{"compound": "tetragonal NaHgSbSe4", "space_group": "I-4", "system": "lattice parameters set to NaHgSbS4 values", "method": "HSE12s", "calculated lowest direct band-gap energy E_dir [eV]": 2.220}
{"compound": "Au3Pd", "space_group": "Fmmm", "method": "r2SCAN", "unit-cell edge length a [Å]": 5.817, "unit-cell parameter b [Å]": 5.772, "unit-cell parameter c [Å]": 8.012, "D_calc [g/cm3]": 17.22, "avg. NN distance r_NN [Å]": 2.865, "average nearest-neighbor distance around Au (CN = 12) [Å]": 2.876}
{"compound": "cubic Ba3AsCl3", "space_group": "Pm-3m", "method": "PET-OMAD-S (machine-learned potential)", "E_f [eV/atom]": -2.0}
{"compound": "orthorhombic HfIr2Pt", "space_group": "Cmmm", "method": "rev-vdW-DF2", "electronic DOS in a window of about ±0.4 eV centered on the Fermi energy [states/eV per atom]": 0.524}
{"compound": "CrB-type NiB", "method": "PBEsol", "minimum optical phonon frequency ω_min at the Γ point (imaginary modes negative) [cm-1]": 207.8}
{"compound": "trigonal Zr2PtS2Se4", "space_group": "P3m1", "method": "rVV10", "V/N [Å^3/atom]": 24}
{"compound": "orthorhombic FeRhNi4", "space_group": "Amm2", "method": "PBEsol+DMFT", "calculated band gap E_g [eV]": 0.0}
{"compound": "cubic VCo3", "space_group": "Pm-3m", "method": "PBEsol", "E_f [eV/atom]": -0.2}
{"compound": "trigonal LaH2I", "space_group": "P-3m1", "system": "applied [11-20]–[0001] shear of +1.8%", "method": "rVV10", "calculated band gap E_g [eV]": 2.2}
{"compound": "thortveitite-type Sc2Ge2O7", "space_group": "C2/m", "system": "+0.75% biaxial strain in the (100) plane", "method": "r2SCAN", "V/N [Å^3/atom]": 13}
{"compound": "monoclinic Fr2Na3I5", "space_group": "C2/m", "method": "HISS", "hole effective mass m_h* harmonically averaged over directions [mₑ]": 1.040}
{"compound": "triclinic MnAsSe4", "space_group": "P-1", "method": "HSE06", "electronic DOS in a window of about ±0.4 eV centered on the Fermi energy [states/eV per atom]": 0.246, "spin polarisation near the Fermi level [%]": 7.71, "largest atomic spin magnetic moment [μ_B]": 3.552}
{"compound": "K3NaN4F2", "space_group": "Cm", "method": "r2SCAN+SOC", "electronic DOS in a window of about ±0.2 eV centered on the Fermi energy [states/eV per atom]": 0.442}
{"compound": "tetragonal LaBi2O4Br", "space_group": "P4/mmm", "system": "-1.6% uniaxial deformation along [100]", "method": "r2SCAN+D3(BJ)-ATM", "minimum optical phonon frequency ω_min at the Γ point (imaginary modes negative) [cm-1]": 53.81, "one-third of the trace of the high-frequency dielectric tensor": 5.492, "directionally averaged long-wavelength refractive index": 2.343}
{"compound": "orthorhombic Ra2Zn4AsP3", "space_group": "Amm2", "method": "PET-MAD-S 1.6 (machine-learned potential)", "K_0 [GPa]": 52}
{"compound": "dolomite-type BaB2SnO6", "system": "under biaxial strain of -0.5% in the (0001) plane", "method": "HISS+SOC", "calculated lowest direct band-gap energy E_dir [eV]": 7.103}
{"compound": "rhombohedral ZrGe4SiN8", "space_group": "R3m", "method": "r2SCAN", "remark": "without LO-TO splitting", "highest optical phonon frequency at Γ [cm-1]": 889}
{"compound": "monoclinic AgCu3O2", "space_group": "P2", "method": "optB88-vdW", "remark": "doubtful: it includes the strain energy of another functional's geometry", "E_f [eV/atom]": -0.5}
{"compound": "InCoCu2Sn8", "space_group": "I4/mmm", "method": "r2SCAN+rVV10", "electronic DOS in a window of about ±0.4 eV centered on the Fermi energy [states/eV per atom]": 0.505}
{"compound": "BaCu3O4", "space_group": "Cmmm", "system": "+4.5% uniaxial strain along [001]", "method": "r2SCAN", "V/N [Å^3/atom]": 15, "observed": "unstrained BaCu3O4 (Cmmm): volume = 14.97 Å³/atom (diffraction)"}
{"compound": "monoclinic ordered InSe0.25S0.75", "space_group": "Cm", "method": "rVV10", "E_f [eV/atom]": -0.6}
{"compound": "rhombohedral B5As2P3", "space_group": "R3m", "method": "HSE06", "calculated lowest direct band-gap energy E_dir [eV]": 3.481}
{"compound": "trigonal B6Sb5P", "space_group": "P31m", "method": "r2SCAN", "V/N [Å^3/atom]": 17}
{"compound": "hexagonal YSeF", "space_group": "P-6m2", "method": "PET-MAD-S 1.6 (machine-learned potential)", "minimum optical phonon frequency ω_min at the Γ point (imaginary modes negative) [cm-1]": 135.1, "mean κ_lat (T = 300 K) [W/mK]": 7.501, "κ_L perpendicular to c at 300 K [W/mK]": 7.282, "lattice thermal conductivity κ_L along c at 300 K [W/mK]": 7.940, "directionally averaged lattice thermal conductivity at 300 K without isotope scattering [W/mK]": 7.715}